With HSE06@PBE, we obtain for a two-dimensional structure of rhombohedral WS2 (2 layers) a calculated minimum direct band gap of 2.384 eV. Measurements on bulk WS2 (3R, R3m) find a smallest direct gap of 2.06 eV (77 K, A exciton transition energy, exciton binding not added). With HSE06@PBE, we obtain for rhombohedral ordered Zn0.5Cd0.5Se (No. 160) a calculated minimum direct band gap of 1.583 eV. When Zn0.5Cd0.5Se (alloy, F-43m) is measured, the band gap is 2.1 eV (experimental value quoted from Adachi's 2009 compilation). With PBE, we obtain for triclinic GaAl4AsSb4 (No. 1) (remark: doubtful: it relaxed to a cell whose proportions differ from the given one's by over 8%) a calculated minimum direct band gap of 0.691 eV. Calculations on a (11-20) slab of rhombohedral ordered Ca0.5Sr0.5F2 (No. 166) (4.0 Å film) with PBEsol yield a calculated minimum direct band gap of 5.981 eV. With HSE06, we obtain for a (100) slab of orthorhombic Cu3BrI2 (No. 44) (8.5 Å film) a calculated minimum direct band gap of 2.950 eV. Calculations on oldhamite (CaS) with PBEsol yield a calculated minimum direct band gap of 3.002 eV. Measurements on CaS (Fm-3m) find a smallest direct gap of 5.3 eV. With r2SCAN, we obtain for HfZrS4 (C2/m) a calculated minimum direct band gap of 1.234 eV. Calculations on orthorhombic ordered Ga0.8Al0.2As (No. 44) with r2SCAN+D3(BJ) yield a calculated minimum direct band gap of 1.212 eV. Experimentally, Ga0.8Al0.2As (alloy, F-43m) has a band gap of 1.76 eV (film, low temperature, -400 mV bias, photocurrent onset). Calculations on trigonal ordered ZnS0.5Te0.5 (No. 156) with HSE03 yield a calculated minimum direct band gap of 1.087 eV. Calculations on monoclinic ordered GaSe0.5S0.5 (No. 8) with r2SCAN+D3(BJ) yield a calculated minimum direct band gap of 1.706 eV. With HSE06@PBE, we obtain for trigonal ordered Ga0.75Al0.25Sb (No. 156) a calculated minimum direct band gap of 0.732 eV. With HSE06@PBE, we obtain for InGaAlAs3 (Cm) a calculated minimum direct band gap of 1.268 eV. With HSEsol, we obtain for a (100) slab of orthorhombic ordered In0.5Ga0.5P (No. 31) (4.0 Å film) a calculated minimum direct band gap of 2.677 eV. When bulk In0.5Ga0.5P (alloy, F-43m) is measured, the band gap is 1.9 eV (298 K, direct, disordered, lattice-matched to GaAs, spectroscopic ellipsometry). With PBE0@PBE, we obtain for rhombohedral NaYF4 (No. 166) a calculated minimum direct band gap of 9.637 eV. Calculations on a two-dimensional structure of monoclinic WMoS3Se (No. 6) (1 layer) with HSE06 yield a calculated minimum direct band gap of 2.240 eV. With HSEsol, we obtain for the (11-20) surface of 2H-CuInO2 (P63/mmc) (8.4 Å film) a calculated minimum direct band gap of 1.436 eV.